1. Hf2S2SeTe [Cm], [010], [100] shear strain component = +0.75%: r2SCAN+D3(BJ) (remark: doubtful: the cell may not be fully relaxed) density of states within about 0.4 eV of the Fermi energy 0.151 states/eV per atom, E(ε) − E(0) 0.001 meV per atom, τ 0.097 GPa
2. Mo2Re2S5Se3 [Pm], ε = +1.6% along [010], all other strain components zero: LDA calculated energy band gap 0.0 eV
3. niobium molybdenum nitride (NbMoN2) [Pmm2]: optB88-vdW atomic volume 11 Å³/atom
4. intermetallic Hf3Cr2InGa5 [Pmmn]: PBE heat of formation -0.3 eV per atom
5. indium gallium oxide (In5Ga3O12) [P1], (001)-plane biaxial strain: -1%: PBE distance from In to its farthest first-shell neighbor 2.487 Å, perpendicular strain ε_⊥ along the (001) normal 1.246 %
6. SrMg [Pm-3m], on the lattice of SrHg: PBE (remark: without LO-TO splitting) highest Γ-point phonon frequency 194 cm-1
7. FOPSb2 [P4/nmm]: PBEsol atomic volume 17 Å³/atom
8. Au [Fm-3m], at 6 GPa: revPBE calculated energy band gap 0.0 eV; vs experiment: Au (Fm-3m) at ambient pressure: band gap = 0 eV (a metal, no gap)
9. Al3As3Ga2Sb2 [R3m], (11-20) in-plane biaxial strain of +3%, no out-of-plane cell relaxation: PBEsol avg. NN distance r_NN 2.559 Å, min. As–1NN distance 2.512 Å, distance from As to its farthest first-shell neighbor 2.586 Å
10. intermetallic Hg2AuBi [F-43m], pressure: 6 GPa: r2SCAN a-axis lattice constant 7.093 Å, crystallographic density D_x 15.02 g/cm^3, avg. NN distance r_NN 3.071 Å, min. Au–1NN distance 3.071 Å, distance from Au to its farthest first-shell neighbor 3.071 Å, ΔV/V -7.501 %
11. GeIn2O6Sn [P-6m2], pressure: 16 GPa: MACE-MPA-0 (machine-learned potential) atomic volume 12 Å³/atom
12. NiCu [Pm-3m]: LDA atomic volume 10 Å³/atom